DFT results

PBEsol gives Cs2Y2Hg2Se5S (Amm2) an atomic volume of 30 Å³ per atom.

MACE-MPA-0+D3(BJ) (machine-learned potential) predicts that CdZnTe2 (R3m) has an atomic volume of 32 Å³ per atom.

PBE gives CsSrICl2 (P4mm) an atomic volume of 44 Å³ per atom.

As measured, CdS (P63mc) has a volume of 25.12 Å³/atom (diffraction). PET-OMat-S+D3(BJ) (machine-learned potential) gives wurtzite cadmium(II) sulfide an atomic volume of 25 Å³ per atom.